Calculated properties

CsSrF3 (Pm-3m) was studied in GGA-PBEsol (remark: doubtful), where its lowest Γ-point phonon frequency excluding acoustic modes (imaginary reported as negative) equals -79.73 1/cm.

Within GGA-PBE, paratellurite (TeO$_2$) (-3.6% axial strain along [110] at fixed cross-section) is found to have a hole conductivity effective mass (directional harmonic mean) of 1.781 m_0.

CoNi4Si10 (I4/mmm) (+0.5% biaxial strain in the (001) plane) was studied in GGA-PBE, where its strain perpendicular to the (001) plane equals -0.723 %.

NbCsF$_6$ (R-3) (-1.5% uniaxial strain parallel to [0001]) was studied in LDA, where its computed bandgap equals 5.55 eV.

Within PBE+D3(BJ), CdPtCl6 (R-3m) (remark: doubtful) is found to have an average electron effective mass of 0.46 m_0.

Within GGA-PBE, Zn$_2$AsF (R3m) (P = 2 GPa) (remark: doubtful) is found to have a N(E) within ~0.2 eV of E$_F$ of 0.044 states/eV per atom.

In$_2$Fe$_4$NbTa (R-3m) ((0001) in-plane biaxial strain of -1.2%) was studied in revPBE, where its mean atomic volume equals 14.5 Å³ per atom.

Within PET-OMat-S (machine-learned potential), GaIn$_2$As$_3$ (Imm2) is found to have a mean atomic volume of 27.6 Å³ per atom.

double perovskite MoCaBa$_2$O$_6$ was studied in GGA-PBEsol (remark: without LO-TO splitting), where its top zone-centre optical mode equals 801 1/cm. When it is measured, the highest zone-centre phonon is 802 cm⁻¹ (powder, Raman).

Within GGA-PBEsol, MnCoPd3Ni3 (P-4m2) (-2% uniaxial strain along [001]) is found to have a computed bandgap of 0.00 eV.

Co2GeSi (P21) (-1.2% uniaxial strain along [001]) was studied in r²SCAN (remark: without LO-TO splitting), where its top zone-centre optical mode equals 429 1/cm.

Within GGA-PBE, Cr2Co5Ge5 (Cmcm) is found to have a ΔH$_f$ of 0.02 eV/atom.

Within r²SCAN+D3(BJ), W$_4$SSe$_6$Te (Cm) ((100) in-plane biaxial strain of -1.5%) is found to have a longest W bond length in the first coordination shell of 2.699 angstrom and a strain perpendicular to the (100) plane of 0.676 %.

Within SevenNet-l3i5 (machine-learned potential), TaPb$_2$ScO$_6$ (Pmm2) is found to have a ΔH$_f$ of -2.35 eV/atom.

ordered Ta$_{0.75}$Nb$_{0.25}$P (Pmmm) was studied in revTPSS, where its N(E) within ~0.2 eV of E$_F$ equals 0.636 states/eV per atom.

ordered W$_{0.5}$Mo$_{0.5}$N (P3m1) (+0.5% uniaxial strain parallel to [11-20]) was studied in GGA-PBE, where its mean lateral strain ε$_{lat}$ equals -0.153 %.

Within LDA, TiSSe (P3m1) (remark: doubtful: it includes the strain energy of another functional's geometry) is found to have a ΔH$_f$ of -1.32 eV/atom.

ZrMoN2 (P-3m1) (P-3m1 order with 8% unlike pairs) was studied in LDA (remark: doubtful: it includes the strain energy of another functional's geometry), where its ΔH$_f$ equals -1.21 eV/atom.

Within PET-OMat-S (machine-learned potential), MoW$_2$O$_9$ (Cmmm) ((001)-plane biaxial strain: -4.5%, cell clamped out of plane) is found to have an E(ε) − E(0) of 92.17 meV atom⁻¹ and a mean in-plane stress (negative in compression) of -23.13 GPa.

Within PET-OMat-S (machine-learned potential), CoNiSe2 (P-3m1) (+2% biaxial strain in the (0001) plane, other dimensions held) is found to have an E(ε) − E(0) of 8.501 meV atom⁻¹ and a mean in-plane stress (negative in compression) of 4.286 GPa.

wurtzite GaAs (P63mc) was studied in r²SCAN, where its computed bandgap equals 0.94 eV. As measured, GaAs (F-43m) has a band gap of 1.43 eV (bulk).

Within CHGNet 0.3.0 (machine-learned potential), Ni2PdIn3 (Cmmm) (+1% biaxial strain in the (001) plane) is found to have an E(ε) − E(0) of 1.642 meV atom⁻¹ and a mean in-plane stress (negative in compression) of 1.393 GPa.

SnZrBa$_2$O$_6$ (P4/mmm) ((100) in-plane biaxial strain of +1.5%) was studied in GGA-PBEsol, where its E(ε) − E(0) equals 6.207 meV atom⁻¹ and its mean in-plane stress (negative in compression) equals 4.699 GPa.

ordered Sc$_{0.5}$Ga$_{0.5}$N (P3m1) ([11-20], [0001] shear strain component = +5.4%) was studied in r²SCAN, where its computed lowest direct bandgap equals 2.676 eV.